First-principles data

With HSE06@PBE, we obtain for Zn5Se2Te3 (space group Cm) a calculated widest gap in the density of states around E_F of 1.446 eV and a calculated highest occupied to lowest unoccupied eigenvalue gap of 1.446 eV.

With HSE06, we obtain for a neutral Ge vacancy in TiGeO4 (space group Cmmm) (24-atom cell) a calculated widest gap in the density of states around E_F of 1.835 eV, a calculated highest occupied to lowest unoccupied eigenvalue gap of 1.543 eV, a cell spin magnetic moment of 4 Bohr magnetons and a maximum site-projected spin moment of 0.955 Bohr magnetons.

Calculations on a neutral vacant Ga site (Va_Ga) (site 2 of 4) in Ga4As3P (space group Cm) (32 atoms/cell) with r²SCAN+D3(BJ) yield a calculated widest gap in the density of states around E_F of 0.916 eV and a calculated highest occupied to lowest unoccupied eigenvalue gap of 0.000 eV. Experimentally, Ga4As3P (alloy, F-43m) has a band gap of 1.72 eV (film, photoluminescence).

Calculations on a neutral Si-on-Hf antisite (site 2 of 3) in HfSiC2 (space group P3m1) (36-atom cell) with PBE0@PBE yield a calculated widest gap in the density of states around E_F of 2.382 eV and a calculated highest occupied to lowest unoccupied eigenvalue gap of 2.382 eV.

With AM05, we obtain for β-PbF2 a calculated widest gap in the density of states around E_F of 4.364 eV and a calculated highest occupied to lowest unoccupied eigenvalue gap of 4.364 eV. In experiments on it, the band gap is 5.0 eV (cubic).

With LDA, we obtain for Ba2SrSn3O9 (space group P-3m1) a calculated widest gap in the density of states around E_F of 0.386 eV and a calculated highest occupied to lowest unoccupied eigenvalue gap of 0.386 eV.

Calculations on a neutral F vacancy in AlF3 (space group Pm-3m) (32-atom cell) with PBEsol yield a calculated widest gap in the density of states around E_F of 4.879 eV and a calculated highest occupied to lowest unoccupied eigenvalue gap of 1.215 eV. Experiment gives undoped AlF3 (R-3c) a band gap of 11.0 eV (approximate value).

Calculations on a neutral vacant Te site (Va_Te) (site 5 of 6) in BiSb3Te6 (space group P1) (30 atoms/cell) with LDA yield a calculated widest gap in the density of states around E_F of 0.292 eV and a calculated highest occupied to lowest unoccupied eigenvalue gap of 0.292 eV. In experiments on undoped BiSb3Te6 (alloy, R-3m), the band gap is 0.17 eV (FTIR absorption edge).

With r²SCAN, we obtain for a neutral vacant S site (Va_S) in zincblende BeS (space group F-43m) (54 atoms/cell) a calculated widest gap in the density of states around E_F of 2.387 eV and a calculated highest occupied to lowest unoccupied eigenvalue gap of 2.387 eV. Experimentally, undoped BeS (F-43m) has a band gap of 5.5 eV.

Calculations on AlPS2Se2 (space group P-4) with PBE0 yield a calculated widest gap in the density of states around E_F of 3.394 eV and a calculated highest occupied to lowest unoccupied eigenvalue gap of 3.394 eV.

With HSE06@PBE, we obtain for substitutional Hf on the Zr site (Hf_Zr) in reidite (ZrSiO4) (site fraction 1/4) a calculated widest gap in the density of states around E_F of 6.477 eV and a calculated highest occupied to lowest unoccupied eigenvalue gap of 6.477 eV. Experimentally, undoped ZrSiO4 (amorphous) has a band gap of 6.0 eV.

Calculations on P substituting for O (site 1 of 3) in MgSc2GeO6 (space group P21/c) (1 in 24) with HSE06 (remark: doubtful) yield a calculated widest gap in the density of states around E_F of 2.140 eV.

With HSE06@PBE, we obtain for Al substituting for Ga (next to 3 As and 1 P) in In2Ga4PAs5 (space group Pmm2) (1 in 8) a calculated widest gap in the density of states around E_F of 1.117 eV and a calculated highest occupied to lowest unoccupied eigenvalue gap of 1.117 eV.

With PBE+rVV10L, we obtain for Ge2Si3 (space group C2/m) (remark: doubtful: the k-points may have missed a band edge, or a crossing of bands) a calculated widest gap in the density of states around E_F of 0.563 eV and a calculated highest occupied to lowest unoccupied eigenvalue gap of 0.563 eV.

Calculations on substitutional Bi on the Ge site (Bi_Ge) in rutile GeO2 (site fraction 1/8) with PBEsol yield a calculated widest gap in the density of states around E_F of 0.227 eV and a calculated highest occupied to lowest unoccupied eigenvalue gap of 0.000 eV. Experiment gives undoped GeO2 (rutile, P42/mnm) a band gap of 4.6 eV.

With r²SCAN, we obtain for a neutral O vacancy (site 2 of 4) in SnGeSi2O8 (space group C2) (24-atom cell) a calculated widest gap in the density of states around E_F of 3.868 eV and a calculated highest occupied to lowest unoccupied eigenvalue gap of 3.868 eV.

Calculations on Mo3S4SeTe (space group Cm) with PBE+D3(BJ) yield a calculated widest gap in the density of states around E_F of 0.705 eV and a calculated highest occupied to lowest unoccupied eigenvalue gap of 0.705 eV.

Calculations on GaAl2As3 (space group P3m1) with HSE06 yield a calculated widest gap in the density of states around E_F of 2.039 eV and a calculated highest occupied to lowest unoccupied eigenvalue gap of 2.039 eV.

With HSE06@PBE, we obtain for a neutral In-on-Ga antisite (In_Ga) (site 2 of 2) in InGa3Al2P6 (space group Pmm2) (24 atoms/cell) a calculated widest gap in the density of states around E_F of 2.125 eV and a calculated highest occupied to lowest unoccupied eigenvalue gap of 2.125 eV.

With LDA, we obtain for Si substituting for In (site 2 of 3) in ScInN2 (space group P2/m) (12.5% Si) a calculated widest gap in the density of states around E_F of 0.754 eV and a calculated highest occupied to lowest unoccupied eigenvalue gap of 0.000 eV.

Calculations on V substituting for Mo in K2MoO4 (space group Fd-3m) (12.5% V) with PBE0 yield a calculated widest gap in the density of states around E_F of 4.130 eV, a calculated highest occupied to lowest unoccupied eigenvalue gap of 2.140 eV, a cell spin magnetic moment of 1 Bohr magnetons and a maximum site-projected spin moment of 0.266 Bohr magnetons.

Calculations on Cs2PdC2 (space group P-3m1) with HSE06@PBE yield a calculated widest gap in the density of states around E_F of 2.796 eV and a calculated highest occupied to lowest unoccupied eigenvalue gap of 2.796 eV.

Calculations on Te substituting for Se in zinc-blende BeSe (space group F-43m) (1 in 27) with HSE06 yield a calculated widest gap in the density of states around E_F of 3.439 eV and a calculated highest occupied to lowest unoccupied eigenvalue gap of 3.439 eV. As measured, undoped BeSe (F-43m) has a band gap of 4.0 eV.

With HSE06, we obtain for Ga3AlN4 (space group P-43m) a calculated widest gap in the density of states around E_F of 3.654 eV and a calculated highest occupied to lowest unoccupied eigenvalue gap of 3.654 eV. Measurements on Al0.25Ga0.75N (alloy) find an optical gap of 4.2 eV (film, nanostructure, 10 K, approximate absorption edge, waveguide layer in GaN quantum dot heterostructure, photoluminescence excitation).

Calculations on Na2ZnBr4 (space group Pnma) with PBEsol yield a calculated widest gap in the density of states around E_F of 3.750 eV and a calculated highest occupied to lowest unoccupied eigenvalue gap of 3.750 eV.

Calculations on W2SeTe3 (space group P3m1) with LDA+SOC yield a calculated widest gap in the density of states around E_F of 0.530 eV and a calculated highest occupied to lowest unoccupied eigenvalue gap of 0.530 eV.

With LDA+U, we obtain for ScAlO3 (space group R3m) a calculated widest gap in the density of states around E_F of 3.988 eV and a calculated highest occupied to lowest unoccupied eigenvalue gap of 3.988 eV.

Calculations on substitutional Zn on the Al site (Zn_Al) in ScGaAlN3 (space group I4mm) (-2% biaxial strain in the (001) plane, 1/5 doping) with PBE yield a calculated widest gap in the density of states around E_F of 0.844 eV and a calculated highest occupied to lowest unoccupied eigenvalue gap of 0.000 eV.

Calculations on a neutral Ti-on-Hf antisite (Ti_Hf) in HfTiO4 (space group Pmc2_1) (24 atoms/cell) with HSE06 yield a calculated widest gap in the density of states around E_F of 4.080 eV and a calculated highest occupied to lowest unoccupied eigenvalue gap of 4.080 eV. As measured, HfTiO4 (orthorhombic, Pbcn) has an optical gap of 3.42 eV (film, as deposited, indirect allowed transition, XPS Hf:Ti 0.48:0.52, optical absorption).

Calculations on a neutral Mg self-interstitial (Mg_i) in Mg2SnSiN4 (space group Pc) (32 atoms/cell) with BLYP yield a calculated widest gap in the density of states around E_F of 1.202 eV and a calculated highest occupied to lowest unoccupied eigenvalue gap of 1.202 eV.

With r²SCAN+D3(BJ), we obtain for substitutional Cl on the O site (Cl_O) (site 2 of 4) in Ga2Al2SnO8 (space group C2/m) (4.17% Cl-doped) a calculated widest gap in the density of states around E_F of 3.316 eV and a calculated highest occupied to lowest unoccupied eigenvalue gap of 0.000 eV.

With r²SCAN, we obtain for Al on a lattice site (Al_C) in diamond (C) (site fraction 1/54) a calculated widest gap in the density of states around E_F of 3.440 eV and a calculated highest occupied to lowest unoccupied eigenvalue gap of 0.000 eV. In the lab, undoped C (diamond, Fd-3m) shows a band gap of 5.33 eV (298 K).